DFT results

* hexagonal GdIBr in P6₃mc: HSE computed bandgap energy 0.9 eV
* PrTb2ScFe8Si4C4 in C2/c: r²SCAN incompressibility 140 GPa
* AlMo4N5 in I4/mmm: r²SCAN ΔHf -0.5 eV/atom
* ZnV3O4 in Pm-3m: HSE computed bandgap energy 0.9 eV
* cubic intermetallic MgAuBi in F-43m: r2SCAN+rVV10 ΔHf -0.3 eV/atom
* Ga2MoO6 in P42/mnm: r²SCAN atomic volume 10 Å³/atom
* trigonal K₃Sr₇V₃O₁₂(SO₄)₃F₂ in P3, start: r²SCAN: G0W0@r2SCAN min. Eg^dir (G0W0, r2SCAN start) 7.26 eV, energy difference between the lowest direct and fundamental quasiparticle gaps (G₀W₀, r²SCAN starting point) 0.00 eV
* orthorhombic chromium tin oxide Cr₂SnO₅ in Pnna: r2SCAN+U+rVV10 largest atom-resolved magnetic moment 2.39 Bohr magnetons, magnetisation μ0M 0.00 T, energy by which FM order is favored over the best competing order -68 meV per magnetic atom
* trigonal intermetallic NbNi₂Pd₉ in P-3m1: r²SCAN shear modulus μ 63 GPa, elastic modulus 170 GPa
* cubic zinc sulfide ZnS in Pa-3: r²SCAN atomic volume 18 Å³/atom [experiment: ZnS (16-layer polytype, P63mc): volume = 19.78 Å³/atom (diffraction)]
* Sr3CaRu2H12 in P-4m2: r²SCAN atomic volume 12 Å³/atom
* Sr3ZrSe5 in C2/m: r²SCAN density 4.67 g/cm3, formation energy ΔEcp relative to the most competing phases 60 meV per atom, cohesive energy per atom 4.68 eV/atom, DOS at EF 0.11 per eV per atom